Calculated properties

EAM (force field) run on MoAu4 [R-3m] finished: volume = 17.0 Å³/atom
r2SCAN run on rock-salt hafnium nitride, -1% biaxial strain in the (111) plane finished: volume = 11.5 Å³/atom; vs experiment: unstrained HfN (Fm-3m): volume 11.53 Å³/atom (diffraction)
sX-LDA run on HfSnO₄ [Cmmm] finished: volume = 11.7 Å³/atom
OFR2 run on B₂PSb [R3m] finished: volume = 14.9 Å³/atom
PET-OMat-S (machine-learned potential) run on SrScNiAs₂ [I4̄m2] finished: volume = 21.6 Å³/atom
PBEsol+D3(BJ) run on α-Sn [Fd-3m] finished: volume = 34.0 Å³/atom; vs experiment: volume 34.19 Å³/atom (diffraction)
PET-OMAD-S (machine-learned potential) run on Ca₄AsTe₂Cl [I4/mmm] finished: volume = 28.7 Å³/atom
HSE06 run on CsNa2P [Pmmn] finished: volume = 32.0 Å³/atom